Computed values

Sb2AsClBr2 (#31) / PBE+D3(BJ) / mean atomic volume: 27.6 A^3/atom
La4MnFeCo2Si4 (I-42m) / PET-OMat-S (machine-learned potential) / mean atomic volume: 20.3 A^3/atom
Zn4TeS3 (P-43m) / DFT (PBE) / mean atomic volume: 22.3 A^3/atom
In2Ga2P3As (Amm2) / r2SCAN meta-GGA / mean atomic volume: 23.6 A^3/atom
Y3InN4 (#47) / revPBE / mean atomic volume: 14.6 A^3/atom
FeCo2Pd (#99) / DFT (PBE) / mean atomic volume: 12.4 A^3/atom
AuCuSn8 (C222) / DFT (PBE) / mean atomic volume: 25.5 A^3/atom
novgorodovaite (CaCH2O3Cl) / DFT (PBEsol) / mean atomic volume: 11.6 A^3/atom; vs experimental value: volume = 11.88 Å³/atom (diffraction)